DFT results

HSE06@PBE run on K2RbAu3Sb2 (space group R3m) finished: computed band gap = 1.46 eV
GGA-PBEsol run on HgCd2S2Se (space group P3m1) finished: lattice constant a = 4.188 Å, lattice constant c = 10.28 Å, density = 6.044 g/cm³, mean distance to the nearest neighbour = 2.551 Å, shortest distance between two atoms = 2.529 Å
HSE06 run on LiH2N (space group Fddd), Si substituting for N, 25% Si finished: computed gap between filled and empty levels = 1.560 eV, net spin moment of the cell = 1 μB, largest spin moment on one atom = 0.057 μB
r²SCAN run on SnGeSi14 (space group P-42m), Sn(i)×, 32-atom simulation cell finished: computed gap between filled and empty levels = 0.000 eV
PET-OMAD-S+D3(BJ) (machine-learned potential) run on Bi2Sb2SeTe5 (space group P2/m) finished: energy of formation = -0.20 eV per atom
GGA-PBEsol run on Sc2Ga2SiO8 (space group C2/m), neutral Ga-on-Sc antisite, 39-atom cell finished: mean outward shift of the defect site's first shell of neighbours = -0.106 Å, largest shift of a host atom = 0.201 Å
MACE-MPA-0+D3(BJ) (machine-learned potential) run on BiSb3SeTe5 (space group Cm) finished: bulk modulus = 33 GPa
WC run on Al2PAs (space group Cm), P(i)×, 36-atom simulation cell finished: computed widest gap near the Fermi level = 0.596 eV, computed gap between filled and empty levels = 0.000 eV
GGA-PBEsol run on GaAlB3N5 (space group R3m), O(N) (site 3 of 5), with 5% oxygen finished: lattice constant a = 2.792 Å, lattice constant c = 35.06 Å, mean distance from the doped site to its 4 nearest neighbours = 1.909 Å, change in volume per atom = 0.828 %
GGA-PBEsol run on LuVS4 (space group I41/amd), Mo substituting for V, 1 in 6 finished: substitution energy = 1.41 eV
LDA run on B2 MnV, In(V), sublattice concentration 1/16 finished: density of states within about 0.4 eV of the Fermi level = 0.591 states/eV per atom
HSE06@PBE run on BN, (110) slab, thickness t ≈ 8 Å finished: ionization potential = 7.50 eV
r2SCAN+D3(BJ) run on Bi3SbSe3Te3 (space group Cm), atomically thin sheet, number of layers: 1 (remark: doubtful) finished: electron affinity = 4.51 eV
PBEsol+D3 run on As4S4TeSe (space group Imm2) (remark: doubtful: it relaxed to a cell whose proportions differ from the given one's by over 8%) finished: mean electron mass = 0.50 electron masses
r2SCANh run on InGaSc2Al4O12 (space group P-1) (remark: doubtful: it includes the strain energy of another functional's geometry) finished: energy of mixing from InScAl2O6 and GaScAl2O6 in the P21/c structure = 12.02 meV/atom
GGA-PBEsol run on TiSi2O6 (space group C222) finished: lattice constant a = 5.156 Å, lattice constant b = 9.436 Å, lattice constant c = 5.825 Å
HSE06@PBE run on wurtzite ZnS, (10-10)-oriented surface, 6.6 Å thick film finished: electron affinity = 3.24 eV [experimental value: ZnS (zincblende, F-43m): electron affinity = 3.9 eV]
GGA-PBE run on HfTa2Nb2C5 (space group Cm), N(C) (next to 3 Nb and 3 Ta), sublattice concentration 1/15 finished: density of states within about 0.4 eV of the Fermi level = 0.310 states/eV per atom
GGA-PBEsol run on ZnHg3Cd4Te8 (space group C2) finished: energy of formation = -0.28 eV per atom
LAK run on TiZnRh2 (space group P4/mmm) finished: computed band gap = 0.00 eV
PET-OMAD-S (machine-learned potential) run on trigonal Te (space group P3121), (0001) surface, 9.9 Å film finished: surface energy = 0.43 J/m²
GGA-PBEsol run on Sc2GaAlO6 (space group R3), Ce substituting for Sc (site 2 of 2), 1 in 8 finished: lattice constant a = 5.154 Å, lattice constant c = 13.78 Å, mean distance from the doped site to its 6 nearest neighbours = 2.338 Å, change in volume per atom = 2.326 %
PW91 run on monoclinic Ga2O3, (1 0 0)-oriented surface, 6.1 Å thick film finished: electron affinity = 5.14 eV [experimental value: electron affinity = 4 eV (single crystal, (100) face, photoemission spectroscopy)]
PET-OMAD-S (machine-learned potential) run on Al3BN4, atomically thin sheet finished: energy of formation = -0.83 eV per atom
r²SCAN run on CsCl-type LiPd (space group Pm-3m), (1 1 0)-oriented surface, 10.4 Å thick film finished: work function = 3.91 eV
PBE0@PBE run on Cd4Te3S (space group P-43m) finished: computed band gap = 2.09 eV
PBE+D3(BJ) run on NbWS4 (space group Cm), atomically thin sheet, number of layers: 1 finished: cleavage energy = 0.59 J/m²
PBE+D4 run on Zn3SSe2 (space group P3m1), (11-20)-oriented surface, 6.0 Å thick film finished: electron affinity = 3.74 eV
r²SCAN run on WTiSe4, atomically thin sheet (remark: doubtful: it includes the strain energy of another functional's geometry) finished: energy of formation = -0.80 eV per atom
r2SCAN+rVV10 run on rock-salt PbSe, (1 1 0)-oriented surface, 8.8 Å thick film finished: electron affinity = 3.43 eV [experimental value: PbSe (Fm-3m): electron affinity = 4.2 eV]
GGA-PBE run on NiAl, (110) slab, ca. 8 Å thick, outermost aluminum exchanged for copper finished: work function = 4.77 eV
PET-OMat-S (machine-learned potential) run on BPC2 (space group P222_1) finished: lowest optical phonon at the zone centre (negative if imaginary) = 381.5 cm⁻¹